At the DFT (r2SCAN) level, the (101̄2) surface plane of AuTi₂O (P6₃/mmc, No. 194) shows an electron work function of 3.60 eV.
At the r²SCAN+rVV10 level, indium orthovanadate (InVO₄) (P1̄, No. 2) shows a G of 34 GPa and a Young's modulus (Y) of 86 GPa.
According to DFT (r2SCAN), V₁₆IrMg₃₀LiO₇₂ (P3, No. 143) has a ΔEf of -2.73 eV atom⁻¹.
At the DFT (PBEsol) level, Sn₂In₄Cu₂Ni (P3̄m1, No. 164) shows a magnetic moment of 0.00 Bohr magnetons per atom.
According to r²SCAN+rVV10, the (100) surface plane of PaTlO₃ (Pm3̄m, No. 221) (remark: may be polar) has a surface energy σ of 1.46 J m⁻².
According to r²SCAN+rVV10, BiBa₃As (P2₁/c, No. 14) has a ΔEf of -1.24 eV atom⁻¹.
Experiment gives NiO (Fm-3m) a density of 6.67 g/cm³ (cubic, 298 K). According to r²SCAN+U, rock-salt nickelous oxide has a mass density of 6.78 g/cm³.
When CoTe (P63/mmc) is measured, the formation enthalpy is -39 kJ/mol (298 K). According to DFT (r2SCAN), CoTe (P63/mmc) has a ΔEf of -0.04 eV atom⁻¹.
According to DFT (r2SCAN), hydrogen in an interstitial position in AlMgGdO₄ (Pnma, No. 62) has an excess volume of the cell with one added H atom over the pristine cell of 2.7 Å3 and a M_tot(host cell + one H atom) − M_tot(host cell) of 0.21 μB.
At the GW (G0W0 from r²SCAN) level, Ga₃Mg₂Ag₂NaS₈ (P2, No. 3) (start: r²SCAN) shows a computed Eg of 3.11 eV.
According to DFT (r2SCAN), Mo₃Ta₄S₁₄ (R3, No. 146) has a ΔEf of -1.09 eV atom⁻¹.
Measurements on SrO2 (I4/mmm) find a volume of 13.76 Å³/atom (diffraction). At the DFT (r2SCAN) level, strontium dioxide (SrO₂) (C2/c, No. 15) shows a cell volume per atom of 15.0 Å³ per atom.